Task: estimate the HSE06@PBE result for a freestanding sheet of SnSSe in Cm (1 layer).
Answer: calculated band gap 1.6 eV
Measurements on SnSSe (alloy, P-3m1) find a band gap of 1.59 eV (nanostructure, diffuse reflectance).